Simulation summary

crystal	symmetry	functional	K0 [GPa]	measured
Sr2Ca2Bi2O	I4/mmm	r²SCAN+rVV10	47	-
Y2Au2Sn	P42/mnm	r²SCAN+rVV10	90	-
C54 titanium disilicide	-	DFT-PBEsol	154	bulk modulus = 148.9 GPa (single crystal, Hill average of Nakamura's measured elastic constants)
Ti2CuSb3	P-4m2	DFT-PBEsol	106	-
Ca2ZrO3	Immm	DFT-r2SCAN	151	-
GeSeS	P2_1/c	r²SCAN+rVV10	16	-
SrCu2Al3	Cmcm	DFT-r2SCAN	77	-
Ni2Te3O8	C2/c	DFT-r2SCAN	58	-
GdMg2Sn	I4/mmm	DFT-r2SCAN	48	-
BaPdO3	Pm-3m	DFT-r2SCAN	134	-
OsPdSb6	C2/m	DFT-r2SCAN	95	-
Cd15MnSi16N32	P1	DFT-r2SCAN	191	-
MgCd8Zn23Te32	P-42m	r²SCAN+rVV10	49	-
YCoW2O8	P1	r²SCAN+U	126	-
LaScGe3	P6_3/mmc	DFT-r2SCAN	80	-
TaVO4	I4_1md	r²SCAN+U	231	-